When HfWO4 (P4/mmm) (+3% biaxial strain in the (110) plane) is calculated with PBEsol, the electronic density of states near the Fermi level (within about 0.2 eV) is 0.822 states/eV per atom, the E_strain is 31.12 meV/atom and the mean in-plane stress σ∥ (positive = tensile) is 16.09 GPa.

When Pt4ZrY (F-43m, No. 216) (at p = 5 GPa) is calculated with SevenNet-l3i5 (machine-learned potential), the volume per atom is 18.0 Å^3/atom.

When GeWSe4 (P2/m, No. 10) is calculated with MACE-MPA-0 (machine-learned potential) (remark: doubtful: it includes the strain energy of another functional's geometry), the ΔHf is -0.19 eV per atom.

When ordered AlSb0.5As0.5 (R3m, No. 160) (ε_biax = -1.6% in the (0001) plane) is calculated with PBE, the lowest optical phonon frequency at Γ (imaginary shown as negative) is 58.78 cm^-1.

We ran SevenNet-l3i5 (machine-learned potential) on AlNiLi2O4 (C2/m, No. 12) (ε_biax = +1.5% in the (001) plane) and found that its volume per atom is 8.6 Å^3/atom.

We ran PBEsol on alpha-germanium(II) telluride (ε_biax = -1.5% in the (0001) plane) and found that its ε⊥ (normal to the (0001) plane) is 1.418 %.

When hexagonal trisodium phosphide (P63/mmc, No. 194) is calculated with SevenNet-l3i5 (machine-learned potential), the lowest optical phonon frequency at Γ (imaginary shown as negative) is 79.76 cm^-1.

In experiments on Ag2O (Pn-3m), the band gap is 1.2 eV. When cubic disilver oxide (Pn-3m, No. 224) is calculated with HSE06+D3(BJ), the theoretical energy band gap is 1.12 eV.

We ran PBE+U on PbCu2Gd2 (P4/mbm, No. 127) and found that its maximum spin magnetic moment on a single atom is 6.980 μ_B.

We ran optB88-vdW on AuPt (R-3m, No. 166) (ε_biax = -1.6% in the (0001) plane) and found that its electronic density of states near the Fermi level (within about 0.2 eV) is 0.515 states/eV per atom and its mean carrier speed at the Fermi energy is 7.059 10⁵ m/s.

We ran PBEsol on SnMn2V (Fm-3m, No. 225) (remark: doubtful) and found that its electronic density of states near the Fermi level (within about 0.2 eV) is 0.634 states/eV per atom, its mean carrier speed at the Fermi energy is 2.268 10⁵ m/s, its spin polarization near the Fermi level is -82.28 %, its G_Hill is 93.85 GPa, its E_VRH is 245.5 GPa and its C11 is 314.5 GPa.

When Sc2GeSiO7 (Cm, No. 8) is calculated with LDA (remark: doubtful: it includes the strain energy of another functional's geometry), the ΔHf is -3.22 eV per atom.

When Li3In (I4/mmm) is calculated with PBE, the ΔHf is -0.25 eV per atom.

We ran PBE on ordered Si0.5Ge0.5 (Cm, No. 8) (ε_biax = +1.6% in the (010) plane) and found that its largest Si–ligand distance in the first coordination shell is 2.463 Å and its ε⊥ (normal to the (010) plane) is -0.645 %.

We ran PBE on CaMnFeP2 (I-4m2) (+1% biaxial strain in the (001) plane) and found that its volume per atom is 15.0 Å^3/atom.

Experimentally, K3VO4 (I-42m) has a = 5.93, c = 8.11 Å (β, powder, X-ray diffraction). When tripotassium orthovanadate (I-42m, No. 121) is calculated with PBEsol, the cell parameter a is 5.548 Å, the c lattice constant is 10.27 Å, the mass per unit volume is 2.441 g/cm3 and the nearest-neighbor distance averaged over all atoms is 2.057 Å.

When zinc tin nitride (R3m, No. 160) is calculated with LDA, the volume per atom is 13.2 Å^3/atom.

We ran PBEsol on CaCoNiAs2 (I-4m2) (+2% biaxial strain in the (110) plane) and found that its volume per atom is 16.2 Å^3/atom.

As measured, RbBr (Fm-3m) has a highest zone-centre phonon of 88 cm⁻¹ (film, far-infrared transmission). We ran PBEsol on CsCl-type rubidium bromide ([110] axis strained uniaxially by +2.25%) (remark: without LO-TO splitting) and found that its highest Γ-point phonon frequency is 81 cm^-1.

When Nb3V3CN5 (Cm, No. 8) is calculated with PBEsol, the ΔHf is -1.14 eV per atom.

When rock-salt tin monoarsenide (Fm-3m, No. 225) (at p = 1 GPa) is calculated with PBEsol, the electronic density of states near the Fermi level (within about 0.2 eV) is 0.306 states/eV per atom, the mean carrier speed at the Fermi energy is 15.27 10⁵ m/s, the polarization-averaged intraband plasma energy is 8.989 eV and the orientation-averaged ρλ product is 9.178 10⁻¹⁶ Ω m².

When ordered Ta0.5Nb0.5O2 (Cmmm, No. 65) is calculated with PBE, the volume per atom is 12.0 Å^3/atom.

We ran LDA on zirconium(III) chloride (P63/mcm, No. 193) (remark: doubtful) and found that its electronic density of states near the Fermi level (within about 0.2 eV) is 0.409 states/eV per atom.

When TiLiPO5 (Pnma) is measured, a = 7.401, b = 6.375, c = 7.235 Å (diffraction, on the paper's own axes). When orthorhombic TiLiPO5 is calculated with LDA, the cell parameter a is 7.257 Å, the b is 6.338 Å, the c lattice constant is 7.143 Å, the mass per unit volume is 3.352 g/cm3 and the nearest-neighbor distance averaged over all atoms is 1.636 Å.